First-principles data

1. TaScMg$_{2}$O$_{6}$ [Pmm2, No. 25]: DFT-PBE formation energy per atom -2.7 eV/atom
2. Bi$_{2}$LuO$_{4}$Cl [P4/mmm, No. 123], -1% biaxial strain in the (001) plane: HSE06@PBE theoretical E$_{g}$ (direct) 3.020 eV
3. CoCu$_{2}$SiS$_{4}$ [I-42m, No. 121]: DFT-HSE06 magnetic moment 0.0 μ_B/atom
4. Al$_{4}$GaP$_{5}$ [R3m, No. 160]: PET-OMat-S (machine-learned potential) Voigt–Reuss–Hill shear modulus 48.03 GPa, E$_{Hill}$ 120.2 GPa, elastic stiffness coefficient c$_{11}$ 152.8 GPa, elastic stiffness coefficient c$_{12}$ 49.18 GPa, elastic stiffness coefficient c$_{13}$ 39.43 GPa, elastic stiffness coefficient c$_{33}$ 162.8 GPa
5. ScYB$_{2}$O$_{6}$ [R-3, No. 148], +2% biaxial strain in the (0001) plane: DFT (LDA) m$_{e}$* 1.35 m₀
6. scandium bismuthide (ScBi) [Fm-3m, No. 225], at 16 GPa: DFT-PBEsol theoretical bandgap energy 0.0 eV
7. NbSi2C2Sn [P3m1]: PET-OMat-S (machine-learned potential) (remark: without LO-TO splitting) highest optical phonon frequency at Γ 862 cm-1
8. Nb4CAs3 [P3m1]: DFT (LDA) formation energy per atom -0.5 eV/atom
9. AgAu$_{3}$ [Pm-3m, No. 221], on the lattice of Au3Zn: DFT-PBEsol B$_{0}$ 197 GPa
10. tetragonal CsCuVN2 [P-4m2]: LAK theoretical bandgap energy 0.0 eV
11. boron nitride (BN) [Fmm2, No. 42]: GW (G0W0@PBE) theoretical bandgap energy 5.0 eV; vs measured: BN (phase not stated): band gap 6.4 eV (300 K, indirect)
12. GaBNAs [P-6m2], on the lattice of AlBNAs: HSE06@PBE theoretical bandgap energy 1.0 eV
13. rock-salt quicklime: GW (G0W0@PBE) theoretical E$_{g}$ (direct) 6.186 eV; vs measured: smallest direct gap 6.88 eV (NaCl structure, 2 K, at X)
14. L10 InMg, +2% biaxial strain in the (110) plane: DFT-PBE (remark: without LO-TO splitting) highest optical phonon frequency at Γ 178 cm-1
15. In2GaAlS6 [No. 187], at 1 GPa: DFT-PBEsol hole effective mass m$_{h}$* harmonically averaged over directions 0.789 m₀
16. GaScYN$_{3}$ [Imm2, No. 44]: DFT-PBEsol m$_{e}$* 0.33 m₀
17. IrMoSi [F-43m, No. 216]: DFT-r2SCAN (remark: without LO-TO splitting) highest optical phonon frequency at Γ 291 cm-1
18. GaIn$_{3}$Te$_{2}$Se$_{2}$ [P3m1, No. 156], +1% uniaxial strain along [1-100]: PBE+D3(BJ) (remark: doubtful: the gap is so narrow that the bands may be crossed or inverted) theoretical bandgap energy 0.1 eV
19. GeSi$_{2}$N$_{4}$ [Pm, No. 6], -1.5% biaxial strain in the (001) plane: DFT-PBEsol theoretical bandgap energy 3.8 eV
20. baddeleyite-type TiO2 [P21/c], +1% biaxial strain in the (100) plane: DFT-PBEsol distance from titanium to the furthest atom in its first coordination sphere 2.227 Å, out-of-plane strain ε$_{⊥}$ for the (100) orientation -0.563 %
21. CdK$_{2}$F$_{2}$Cl$_{2}$ [P4/mmm, No. 123]: r²SCAN+rVV10 hole effective mass m$_{h}$* harmonically averaged over directions 1.151 m₀
22. WS2 [P63/mmc], -1% biaxial strain in the (0001) plane: PET-OMat-S+D3(BJ) (machine-learned potential) cell volume per atom 17 A^3/atom; vs measured: unstrained WS2 (P63/mmc): volume 17.68 Å³/atom (diffraction)
23. Sr2ZrSnO6 [P4/m]: vdW-DF-C09 (remark: doubtful: it includes the strain energy of another functional's geometry) formation energy per atom -3.0 eV/atom
24. In2PSb [R3m], -0.75% uniaxial strain along [0001]: DFT-r2SCAN a-axis length 4.409 Å, unit-cell edge length c 21.54 Å, crystallographic density D$_{x}$ 5.252 g/cm^3, mean NN distance 2.628 Å, smallest first-neighbour distance of phosphorus 2.550 Å, distance from phosphorus to the furthest atom in its first coordination sphere 2.650 Å
25. wurtzite lithium fluoride [P6$_{3}$mc, No. 186], -2% biaxial strain in the (0001) plane: DFT-PBEsol cell volume per atom 10 A^3/atom; vs measured: unstrained LiF (Fm-3m): volume 8.17 Å³/atom (diffraction)
26. HgMgTm$_{4}$S$_{8}$ [F-43m, No. 216]: MACE-MPA-0 (machine-learned potential) cell volume per atom 25 A^3/atom
27. ZnPbSSe [R3m, No. 160]: DFT-PBEsol cell volume per atom 28 A^3/atom
28. hexabromodisilane (SiBr$_{3}$) [C2/m, No. 12]: HSE06@PBE theoretical bandgap energy 5.1 eV
29. SnGe$_{3}$S$_{2}$Se$_{2}$ [Pm, No. 6], -2.4% uniaxial strain along [010]: rev-vdW-DF2 distance from germanium to the furthest atom in its first coordination sphere 2.664 Å, mean lateral strain ε$_{lat}$ 1.140 %
30. ε-indium monoselenide, -2.4% biaxial strain in the (0001) plane, other dimensions held: DFT (LDA) theoretical E$_{g}$ (direct) 0.420 eV; vs measured: unstrained InSe (P-6m2): band gap 1.31 eV (4 K, near-band-edge photoluminescence peak)
31. FeW$_{3}$B$_{8}$ [P3m1, No. 156]: DFT-PBE crystallographic density D$_{x}$ 10.81 g/cm^3, mean NN distance 1.919 Å, a-axis length 3.002 Å, unit-cell edge length c 13.65 Å, ⟨d⟩ from the Fe site to its 10 NNs 2.203 Å
32. Pd [Fm-3m], at 3 GPa: revTPSS cell volume per atom 14 A^3/atom; vs measured: Pd (Fm-3m) at ambient pressure: volume 14.75 Å³/atom (diffraction)